First-principles data

Crystal & Space group & Case & Functional & Remark & Result & observed \\
\hline
MgTa2S4 & Pnnm & - & MN15 & - & theoretical minimum direct band gap 2.895 eV & - \\
Li2BaSiO4 & #121 & (100) plane strained biaxially by -1% & DFT-PBEsol & - & mean atomic volume 12.0 Å³/atom & unstrained Li2BaSiO4 (P63cm): volume 12.55 Å³/atom (298 K, diffraction) \\
Sr2CaIrSe6 & P21/c & - & DFT (LDA) & - & mean density of states in a window of roughly ±0.4 eV centred on EF 0.475 states/eV per atom & - \\
In4GaP3As2 & #44 & - & MS0 & doubtful: it includes the strain energy of another functional's geometry & E_f -0.26 eV/atom & - \\
Au3Cu7 & #12 & uniaxial strain ε = +2.4% along [100] & r²SCAN+SOC & - & mean density of states in a window of roughly ±0.2 eV centred on EF 0.277 states/eV per atom & - \\
TaNb10 & #12 & +1.5% biaxial strain in (001), no Poisson relaxation & DFT-r2SCAN & - & mean density of states in a window of roughly ±0.4 eV centred on EF 1.413 states/eV per atom; E_strain 8.714 meV per atom; average in-plane stress (σxx + σyy)/2 (tensile > 0) 5.391 GPa & - \\
Sr2Fe2O5 & #57 & uniaxial strain ε = +0.8% along [010] & DFT-PBEsol & - & mean atomic volume 12.9 Å³/atom & unstrained Sr2Fe2O5 (Ima2): volume 13.57 Å³/atom (diffraction) \\
Mo3WSe12 & Cm & - & LC-ωPBE & - & theoretical band-gap energy 4.78 eV & - \\
Cs3RhCl6 & #148 & - & DFT-HSE06 & - & theoretical minimum direct band gap 3.683 eV & - \\
MgCd4S4Te & #160 & uniaxial strain ε = -1.2% along [0001] & DFT-HSE06 & - & length of lattice vector a 4.242 angstrom; length of lattice vector c 51.11 angstrom; ρ 4.565 g/cm^3; average nearest-neighbor distance ⟨dNN⟩ 2.543 angstrom; shortest Cd–X distance (X in the first shell) 2.523 angstrom; longest Cd–neighbour distance in the first coordination sphere 2.822 angstrom & - \\
CaF2-type CoSi2 & - & - & SevenNet-0 (machine-learned potential) & - & mean atomic volume 12.9 Å³/atom & volume 12.87 Å³/atom (diffraction) \\
CuAgSi4N6 & #187 & - & GAM & doubtful & electron effective mass m* 0.42 m_e & - \\